Al2B3N4P in Imm2 by PW91 => computed energy band gap 1.0 eV
La2IrAuSi2 in Imm2, no. 44 by PBEsol => near-Fermi-level density of states (DOS, window half-width ≈ 0.2 eV) 0.655 states/eV per atom
Ti4IrAg3 in P4/mmm, no. 123 by PBE => near-Fermi-level density of states (DOS, window half-width ≈ 0.2 eV) 1.288 states/eV per atom
Pb4FeRuTa2O12 in I4/mmm, no. 139 by HSE06 => magnetic moment 0.3 μB/atom
Mo2S3Te, nanosheet by HSE06@PBE => conduction band minimum below the vacuum level 3.6 eV
PbSnO2 in Pma2 by rev-vdW-DF2 => average volume per atom 19 Å³/atom
KBiF4 in Cmmm, no. 65 by PBEsol => VRH shear modulus G 9.23 GPa, VRH Young's modulus 25.09 GPa
fergusonite lanthanum niobate, +3% biaxial strain in the (001) plane by optB88-vdW (remark: doubtful) => average volume per atom 15 Å³/atom; vs measured: unstrained LaNbO4 (C2/c): volume 13.85 Å³/atom (diffraction)
Ti2SnO6 in C222 by HSE06 => computed direct gap E_g,dir 5.229 eV
IrPtAgAl in P4mm, no. 99, on the lattice of CoPtAgAl by PBE => basal-plane ρλ 8.350 10⁻¹⁶ Ω m², product of resistivity and electron mean free path along the c direction 15.84 10⁻¹⁶ Ω m²
HfW3Se8 in P1, no. 1 by PBE => average volume per atom 21 Å³/atom
Sc2InGaO6 in R3, no. 146, +0.5% biaxial strain in the (0001) plane by r2SCAN => electron effective mass m* 0.43 m0